Co4Ni3Pd2Pt (P4mm) (P = 20 GPa) was studied in DFT (PBEsol), where its lattice parameter a equals 2.527 Å, its unit cell dimension c equals 17.28 Å, its density equals 12.34 g/cm3, its avg. NN distance r_NN equals 2.425 Å, its minimum distance from Pt to its nearest neighbors equals 2.527 Å and its distance from platinum to the furthest atom in its first coordination sphere equals 2.749 Å.

When Cl2Pb (Pnma) is measured, a = 7.608, b = 4.525, c = 9.03 Å (diffraction, on the paper's own axes) and the density is 5.85 g/cm³ (cotunnite). orthorhombic Cl2Pb was studied in DFT (r2SCAN), where its lattice parameter a equals 7.672 Å, its cell length b equals 4.551 Å, its unit cell dimension c equals 9.179 Å, its density equals 5.763 g/cm3, its avg. NN distance r_NN equals 2.853 Å and its minimum distance from Pb to its nearest neighbors equals 2.829 Å.

Measurements on unstrained S2Ta (hR6, R3m) find a = 3.335, c = 35.85 Å (hexagonal cell). Measurements on unstrained S2Ta (hexagonal, P63/mmc) find a density of 6.86 g/cm³. Within r²SCAN+D3(BJ), 6R-S2Ta (R3m) ((0001) plane strained biaxially by -3%) is found to have a lattice parameter a of 3.241 Å, a unit cell dimension c of 36.08 Å, a density of 7.438 g/cm3, an avg. NN distance r_NN of 2.443 Å, a minimum distance from S to its nearest neighbors of 2.441 Å and a distance from sulfur to the furthest atom in its first coordination sphere of 2.447 Å.

Within DFT (r2SCAN), AlO3Ti (Pnma) ((001) plane strained biaxially by +4.5%) is found to have a lattice parameter a of 5.428 Å, a cell length b of 7.420 Å, a unit cell dimension c of 4.728 Å, a density of 4.285 g/cm3, an avg. NN distance r_NN of 1.924 Å and a minimum distance from Ti to its nearest neighbors of 2.022 Å.